compound  space group  system  functional  remark  result  lab value
ordered In0.2Ga0.8N  Imm2  oxygen on the nitrogen site (next to 2 Ga and 2 In), on 1 of 15 sublattice sites  HSE06 hybrid DFT  -  computed widest gap near the Fermi level 1.850 eV; computed gap between filled and empty levels 0.000 eV  In0.2Ga0.8N (alloy, P63mc): band gap = 2.66 eV (film, 45 nm, band-edge photoluminescence peak)
Li2CaHfF8  I-4  zinc on the lithium site (site 2 of 2), on 1 of 4 sublattice sites  CAM-B3LYP  -  computed widest gap near the Fermi level 6.100 eV; computed gap between filled and empty levels 4.397 eV; net spin moment of the cell 1 μB; largest spin moment on one atom 0.443 μB  -
ZrTeS4  Pmn2_1  -  TASK  -  computed widest gap near the Fermi level 1.696 eV; computed gap between filled and empty levels 1.696 eV  -
δ-GaSe  P63mc  Cd substituting for Ga (site 2 of 4), 4.17% Cd  HSE06+D3(BJ)  -  computed widest gap near the Fermi level 1.178 eV; computed gap between filled and empty levels 0.000 eV  GaSe (P63mc): band gap = 3.5 eV (film, 1 layer, 77 K, scanning tunnelling spectroscopy)
Ga7Te10  R32  zirconium on the gallium site (site 1 of 3), on 1 of 14 sublattice sites  B3LYP  doubtful  computed widest gap near the Fermi level 1.236 eV; computed gap between filled and empty levels 1.236 eV  -
SnPSe3  Pc  -  DFT-LDA  -  computed widest gap near the Fermi level 1.086 eV; computed gap between filled and empty levels 1.086 eV  band gap = 2.0 eV (77 K)
GaAl6As6Sb  R3m  neutral aluminum-site vacancy (site 5 of 6), 42 atoms/cell  r2SCANh  -  computed widest gap near the Fermi level 0.407 eV; computed gap between filled and empty levels 0.000 eV; net spin moment of the cell 1 μB; largest spin moment on one atom 0.330 μB  -
TiMnO4  Cccm  -  r2SCAN+rVV10  -  computed widest gap near the Fermi level 1.586 eV; computed gap between filled and empty levels 1.586 eV  -
MgCdZn2O4  P2/m  -  r2SCAN meta-GGA  -  computed widest gap near the Fermi level 1.255 eV; computed gap between filled and empty levels 1.255 eV  -
Ba3W2O9  R-3c  antimony on the tungsten site, on 1 of 4 sublattice sites  HSE06 hybrid DFT  -  computed widest gap near the Fermi level 4.218 eV; computed gap between filled and empty levels 0.918 eV; net spin moment of the cell 1 μB; largest spin moment on one atom 0.286 μB  -
GeBi2Te4  R-3m  W substituting for Bi, 1 in 8  HSE06 hybrid DFT  -  computed widest gap near the Fermi level 0.621 eV; computed gap between filled and empty levels 0.621 eV; net spin moment of the cell 3 μB; largest spin moment on one atom 2.211 μB  undoped GeBi2Te4 (R-3m): band gap = 0.18 eV
In7P4As2Sb  Cm  -  r2SCAN50+SOC  -  computed widest gap near the Fermi level 1.933 eV; computed gap between filled and empty levels 1.933 eV  -
ordered GaAs0.625Sb0.375  Pmm2  -  B3LYP  -  computed widest gap near the Fermi level 0.840 eV; computed gap between filled and empty levels 0.840 eV  -
Ga2AlB3As6  Cm  neutral B vacancy (site 3 of 3), 48-atom cell  HSE06 hybrid DFT  -  computed widest gap near the Fermi level 0.804 eV; computed gap between filled and empty levels 0.000 eV  -
AlBr4  P-1  neutral hydrogen interstitial, 30 atoms/cell  DFT (PBEsol)  -  computed widest gap near the Fermi level 1.802 eV; computed gap between filled and empty levels 1.802 eV  -
InGa2AlSb4  P-42m  neutral interstitial aluminum, 32 atoms/cell  HSE06 hybrid DFT  -  computed widest gap near the Fermi level 0.615 eV; computed gap between filled and empty levels 0.000 eV  -
SnSi11  P31m  -  HSE06 hybrid DFT  -  computed widest gap near the Fermi level 0.900 eV; computed gap between filled and empty levels 0.900 eV  -
CdZn5Se6  C222  -  DFT-LDA  -  computed widest gap near the Fermi level 0.858 eV; computed gap between filled and empty levels 0.858 eV  CdZn5Se6 (alloy, F-43m): band gap = 2.43 eV (295 K, free-exciton photoluminescence)
ScInN2  C2/c  Sn substituting for In, 1 in 8  HSE06 hybrid DFT  -  computed widest gap near the Fermi level 2.190 eV; computed gap between filled and empty levels 0.000 eV  -
ordered GeS1.5Se0.5  Cm  -  rVV10  -  computed widest gap near the Fermi level 1.127 eV; computed gap between filled and empty levels 1.127 eV  -
In2GaP3  Pmm2  -  HSE06 hybrid DFT  -  computed widest gap near the Fermi level 1.735 eV; computed gap between filled and empty levels 1.735 eV  -
K2NaCoN6O12  Fm-3  neutral potassium-site vacancy, 44 atoms/cell  sX-LDA  -  computed widest gap near the Fermi level 3.722 eV; computed gap between filled and empty levels 0.000 eV; net spin moment of the cell 1 μB; largest spin moment on one atom 0.325 μB  -
PtN2  Pa-3  niobium on the platinum site, on 1 of 8 sublattice sites  N12-SX  -  computed widest gap near the Fermi level 1.146 eV; computed gap between filled and empty levels 1.146 eV; net spin moment of the cell 1 μB; largest spin moment on one atom 0.758 μB  -
K2Na2ThO4  C2/m  Ca substituting for K, 1 in 6  DD-RSH-CAM  -  computed widest gap near the Fermi level 3.088 eV; computed gap between filled and empty levels 1.494 eV; net spin moment of the cell 1 μB; largest spin moment on one atom 0.024 μB  -